First-principles data

formula  space group  theory  volume [Å³ per atom]  experimental value
manganese iron phosphide (MnFeP2)  Pmc2_1, #26  r²SCAN+rVV10  11.7  -
NiPt3Si4  P21/m  r2SCAN  14.3  -
Ca3Al2Si3O12  Ia-3d, #230  r2SCAN  10.4  volume 9.77 Å³/atom (100 K, diffraction)
GeNbTe6  Pm  r²SCAN+rVV10  28.6  -
CdAlSbS  R3m  HSE06+D3  26.2  -
Tm3Sb  P42/n  PBEsol  27.1  volume 27.97 Å³/atom (273 K, diffraction)
juangodoyite Na2Cu(CO3)2  P21/c  r²SCAN+U  11.5  volume 11.61 Å³/atom (diffraction)
strontium neodymium aluminum oxide (SrNdAlO4)  I4mm, #107  r²SCAN+rVV10  12.2  -